Q: What does rev-vdW-DF2 give for AuHf2 in I4/mmm, tetragonal?
A: The formation energy is -0.46 eV per atom.

Task: estimate the r2SCAN meta-GGA result for C2LuNi in Amm2, orthorhombic.
Answer: formation energy -0.41 eV per atom

Task: estimate the LAK result for L12 Al3Li.
Answer: formation energy -0.08 eV per atom

In experiments on Cu2Se4SnZn (I-4), the formation enthalpy is -391.91 kJ/mol (298 K, calorimetry from elements).
Task: estimate the LAK result for Cu2Se4SnZn in I-42m, tetragonal.
Answer: formation energy -0.50 eV per atom

Q: What does PBE+D3 give for AlN3Ti4 MAX phase?
A: The formation energy is -1.57 eV per atom.

When MoF5 (C2/m) is measured, the formation enthalpy is -1387 kJ/mol (alkaline hydrolysis calorimetry).
Q: What does vdW-DF2 give for MoF5 in C2/m?
A: The formation energy is -2.72 eV per atom.

Task: estimate the vdW-DF3-opt2 result for Br2Hg3Se2 in C2/m, monoclinic.
Answer: formation energy -0.33 eV per atom

As measured, PtS2 (P-3m1) has a formation enthalpy of -110.4 kJ/mol (298 K).
Q: What does BLYP give for 1T-PtS2 (remark: it relaxed far from the starting structure)?
A: The formation energy is -0.36 eV per atom.